Simulation summary

At the PBEsol level, a sheet of WMoS4 (-0.5% biaxial strain in its plane) shows an EA of 4.12 eV.
At the LDA level, HfTi2NbSi8 in Amm2 (remark: doubtful: it includes the strain energy of another functional's geometry) shows a formation energy per atom of -0.62 eV/atom.
At the LDA level, In4S5Se in C2, #5 ([100] axis strained uniaxially by -0.5%) shows a longest In bond length in the first coordination shell of 2.746 Å and an average lateral strain of 0.186 %.
According to vdW-DF-cx, a nanosheet of WMoO6 (remark: doubtful: the gap is so narrow that the bands may be crossed or inverted) has a calculated direct gap E_g,dir of 0.946 eV.
According to r2SCAN, In2ScN3 in Cmc21, #36 has a calculated E_g of 1.94 eV.
At the PBE level, AlBNP in P3m1, #156 shows a volume per atom of 11.6 Å^3/atom.
According to LDA, Sn2Se3Te in Pmn21, #31 (remark: doubtful: it includes the strain energy of another functional's geometry) has a formation energy per atom of -0.17 eV/atom.
According to LDA, BaCoSO in Cmcm (+2.25% uniaxial strain along [010]) has a near-Fermi-level density of states (DOS, window half-width ≈ 0.2 eV) of 0.698 states/eV per atom, a spin polarization near the Fermi level of -48.14 % and a maximum atom-resolved spin moment of 2.015 Bohr magnetons. Measurements on unstrained BaCoSO (orthorhombic, BaZnSO type, Cmcm) find an ordered moment of 2.75 μB (for Co, neutron powder diffraction).
According to r2SCAN, ZnV2O6 in C2, #5 ((001) in-plane biaxial strain of +2.4%) (remark: doubtful: this method may have relaxed the cell to another structure than the given one) has a hole effective mass m_h* harmonically averaged over directions of 2.052 m₀.
According to LDA, Y2CdP2Br2 in R3m (remark: doubtful: the gap is so narrow that the bands may be inverted) has an effective mass of electrons of 0.17 m₀.
At the PBE level, BaSrAl7Ge in P4mm, #99 (under biaxial strain of +3% in the (001) plane, other dimensions fixed) shows a near-Fermi-level density of states (DOS, window half-width ≈ 0.2 eV) of 0.352 states/eV per atom, an energy relative to the unstrained structure of 13.38 meV/atom and a ⟨σ_∥⟩ (tension positive) of 3.025 GPa.
According to MACE-MPA-0 (machine-learned potential), Sn3Si2Ge5 in R3m, #160 has a lowest zone-centre optic mode frequency (negative when imaginary) of 34.77 cm^-1.
According to r2SCAN, a nanosheet of Sn2SSe3 has an EA of 5.22 eV.
At the PBEsol level, Sc3InAl2N6 in Cm shows a G_H of 141.6 GPa, a Young's modulus (Voigt–Reuss–Hill average) of 348.6 GPa, a ν_VRH of 0.232, an aggregate compressional wave velocity V_P of 8.888 km/s and a transverse sound velocity v_t of the polycrystalline aggregate of 5.254 km/s.
According to PBE+D3(BJ), In2Te3 in Imm2 (+3% uniaxial strain along [001], other dimensions held) has an energy relative to the unstrained structure of 3.299 meV/atom and a uniaxial stress σ (positive in tension) of 0.949 GPa.
According to PBE, AuIn4 in Ccce (-1.5% biaxial strain in the (001) plane) has a near-Fermi-level density of states (DOS, window half-width ≈ 0.2 eV) of 0.410 states/eV per atom, an energy relative to the unstrained structure of 2.763 meV/atom and a ⟨σ_∥⟩ (tension positive) of -1.134 GPa.
According to MACE-MPA-0 (machine-learned potential), gamma-Bi2Sn2O7 has a volume per atom of 14.0 Å^3/atom.
At the PBEsol level, TiTaNbN3 in Pmm2, #25 shows a volume per atom of 10.3 Å^3/atom.
According to PBE, MgGeO3 in R32, #155 (external pressure of 4 GPa) has a volume change of -2.202 %.
According to PET-MAD-S 1.6 (machine-learned potential), Hf2Au in I4/mmm, #139 ((001) in-plane biaxial strain of +0.75%) has an energy relative to the unstrained structure of 0.430 meV/atom and a ⟨σ_∥⟩ (tension positive) of 0.440 GPa.
At the HSE06 level, Al2AsSb in P-4m2, #115 ([110] axis strained uniaxially by +2%) shows a calculated E_g of 1.36 eV.
At the PET-OMat-S (machine-learned potential) level, CoPt2NiSi4 in Pm, #6 shows a formation energy per atom of -0.59 eV/atom.
At the PW91 level, SnGe in P63/mmc, #194 (external pressure of 6 GPa) (remark: doubtful: it includes the strain energy of another functional's geometry) shows an enthalpy with the Pmma phase taken as zero of -32.02 meV/atom.
According to PET-OMat-S (machine-learned potential), SnSi2Ge3 in I-4m2 (+1% biaxial strain in the (001) plane) has an energy relative to the unstrained structure of 1.515 meV/atom and a ⟨σ_∥⟩ (tension positive) of 0.971 GPa.